First-principles data

Be2Y2MnO7 in P-42_1m, #113 was studied in PBE+U, where its lattice parameter along the a axis equals 7.376 Å and its c-axis length equals 4.914 Å. Within DFT (LDA), CdGe2Br6 in P-3m1, #164 is found to have a shear modulus (VRH average) of 11.22 GPa, a VRH-averaged elastic modulus E of 29.08 GPa, an elastic stiffness c11 of 51.89 GPa, an elastic stiffness c12 of 18.23 GPa and an elastic stiffness c13 of 13.70 GPa. Ni3Ag3Sn2 in Pm, #6 (+2% isotropic strain within the (001) plane) was studied in PET-OMat-S (machine-learned potential), where its elastic strain energy equals 5.394 meV per atom and its mean in-plane stress σ∥ (positive = tensile) equals 2.333 GPa. rock-salt LiCl in Fm-3m (-1% biaxial strain in the (110) plane) was studied in DFT-PBEsol, where its calculated electronic band gap equals 6.4 eV. As measured, unstrained LiCl (rock salt, Fm-3m) has a band gap of 9.4 eV (mostly low-temperature values). Within revPBE, a nanosheet of MoSeTe (in-plane uniaxial ε = +1.5%, ⊥ shortest lattice translation) (remark: doubtful) is found to have a directional harmonic mean hole mass ⟨1/mh*⟩⁻¹ of 0.790 m_e. Within DFT-PBEsol, La2YScO6 in Amm2 (at 15 GPa) is found to have a calculated lowest direct bandgap of 3.588 eV. FeMnB2 in I-4m2, #119 was studied in DFT-PBEsol, where its magnetization M equals 0.7 μB per atom. Experimentally, FeMnB2 (alloy, Pnma) has a saturation moment per atom of 0.6816 μB (magnetometry). Within DFT-PBE, InGa3Al2P6 in P3m1, #156 is found to have a vt (polycrystal) of 3.545 km/s and a Debye temperature from elastic constants of 419.9 K. zinc-blende gallium nitride in F-43m, #216 (uniaxial [001] strain of +2.25%, laterally clamped) was studied in DFT-PBE, where its electron effective mass m* equals 0.13 m_e. In experiments on unstrained GaN (zincblende, F-43m), the electron mass is 0.15 m_e. Within PBEsol+D3, ordered Ge1.5Si1.5N4 in R3, #146 is found to have a calculated electronic band gap of 2.9 eV. NiZn in R-3m, #166 was studied in LAK, where its density of states N(E) averaged over approximately EF ± 0.2 eV equals 0.742 states/eV per atom, its mean Fermi speed equals 4.355 10⁵ m/s and its energy difference ΔE with respect to the P4/mmm phase equals 132.3 meV per atom. Co2NiCu2Al5 in P4mm, #99 (+0.75% isotropic strain within the (001) plane) was studied in DFT-PBEsol, where its magnetization M equals 0.1 μB per atom. Pb2TiSnO6 in Pmm2, #25 was studied in DFT-PBE, where its electron effective mass m* equals 0.59 m_e. Within DFT-PBEsol, a nanosheet of VWSe4 (at the lattice parameters of NbWSe4) is found to have a work function φ of 5.4 eV. Ga3AlAs3P in Amm2 was studied in DFT (r2SCAN), where its enthalpy of formation equals -0.5 eV atom⁻¹. Within DFT-PBEsol, ordered Si3.5Ge1.5C2 in Imm2, #44 (-3.6% isotropic strain within the (001) plane) (remark: doubtful) is found to have an elastic strain energy of 25.85 meV per atom.